Calculated properties

Within rMS-RPBEl, LaAgSeS (P3m1) is found to have a mean atomic volume of 27.5 Å³ per atom.

In the lab, PdSe2 (Pbca) shows a volume of 21.20 Å³/atom (diffraction). 1T-PdSe2 (P-3m1) was studied in rev-vdW-DF2, where its mean atomic volume equals 20.5 Å³ per atom.